DFT results

| formula | symmetry | system | method | remark | result | observed |
|---|---|---|---|---|---|---|
| beta-gallium mononitride(110) | - | t_film = 6.4 Å | PBE0@PBE | - | computed smallest direct gap 3.575 eV | bulk GaN (sphalerite, F-43m): band gap 3.27 eV |
| rhombohedral ScNbC2 | #166 | neutral carbon vacancy, -0.5% biaxial strain in the (0001) plane (cubic {111}), 28-atom supercell | r2SCAN | - | density of states within about 0.4 eV of the Fermi level 0.206 states/eV per atom | - |
| zircon lutetium vanadate | - | - | PBEsol | - | electron effective mass 1.09 m_e | - |
| rhombohedral Sb2Se3 | R-3m | - | PBE+D3(BJ) | - | volume 26.1 Å³/atom | Sb2Se3 (Pnma): volume 26.92 Å³/atom (diffraction) |
| tetragonal CsLiBr2 | #129 | - | PBE | - | elastic constant C44 4.03 GPa; Poisson's ratio (Hill average) 0.335 | - |
| orthorhombic WMoO6 | #38 | 2D sheet, 1-layer | LDA | - | cleavage energy 0.41 J/m2 | - |
| orthorhombic HfTiCSi(010) | #26 | t_film = 14.4 Å | PET-MAD-S 1.6 (machine-learned potential) | - | surface energy 2.11 J/m2 | - |
| ZrVNi4 | C2/m | (100) surface, 3.9 Å film | PBEsol | - | work function 4.94 eV | - |
| cubic Cs4SnPb3F12 | #229 | - | PBE | - | hole mass (harmonic mean over directions) 0.296 m_e | - |
| TeSeO6 | C2 | - | PET-OMAD-S+D3(BJ) (machine-learned potential) | - | energy of mixing from TeO3 and SeO3 in the C2/m structure 14.72 meV/atom | - |
| monoclinic HfTaTe4 | #10 | - | rev-vdW-DF2 | - | lowest optical phonon at the zone centre (negative if imaginary) 69.78 cm⁻¹ | - |
| tetragonal Sr2Pb3(100) | #127 | t_film = 12.6 Å | PBE | - | mean distance to the nearest neighbour 3.272 Å; distance between the film's outermost nuclei 11.05 Å; shortest distance between two atoms 3.114 Å | - |
| hafnium(IV) oxide | - | (100)-oriented slab, thickness of about 9 Å, with substitution of the outermost Hf by Zr | PBEsol | - | ionization potential 5.02 eV | - |
| aluminium arsenide(110) | - | t_film = 14.2 Å | HSE06@PBE | - | ionization potential 5.73 eV | AlAs (F-43m): ionisation energy 6 eV |
| 4H-zinc monosulfide | - | - | B3LYP | - | computed widest gap near the Fermi level 3.767 eV; computed gap between filled and empty levels 3.767 eV | band gap 3.85 eV (4H) |
| orthorhombic AlGaN2(100) | #29 | t_film = 13.7 Å | PBEsol | doubtful: it includes the strain energy of another functional's geometry | surface energy 2.01 J/m2 | - |
| rhombohedral MnHfO3 | #161 | - | LDA | - | lattice constant a 5.253 Å; lattice constant c 14.23 Å | - |
| orthorhombic HfTiSi4 | #22 | - | PBEsol | - | density of states within about 0.2 eV of the Fermi level 0.345 states/eV per atom | - |
| tetragonal In2PAs | #122 | - | PET-OMAD-S (machine-learned potential) | - | volume 26.8 Å³/atom | - |
| rhombohedral Ge2WCrTe6 | #146 | - | PBE+D3(BJ) | - | lattice constant a 6.899 Å; lattice constant c 19.09 Å; density 7.258 g/cm³; mean distance to the nearest neighbour 2.608 Å; mean spacing of the layers 6.364 Å | - |
| HT-clinoenstatite magnesium metasilicate(001) | - | t_film = 9.8 Å | PBEsol | - | electron affinity 3.18 eV | - |
| 1T-palladium ditelluride(10-10) | - | t_film = 14.2 Å | rev-vdW-DF2 | - | density of states within about 0.2 eV of the Fermi level 0.396 states/eV per atom | - |
| hcp Al | P63/mmc | (0001) surface, 4.7 Å film | PBEsol | doubtful: it includes the strain energy of another functional's geometry | surface energy 0.90 J/m2 | Al (Fm-3m): mean surface energy 1.14 J/m² (at 23-32% of melting temperature, possibly oxidized surface, void annealing) |
| tetragonal Pb2Cd2Se3S | #139 | - | LDA | doubtful: the cell and its end members may not have kept one structure | energy of mixing from PbCdS2 and PbCdSe2 in the P4/mmm structure -1.064 meV/atom | - |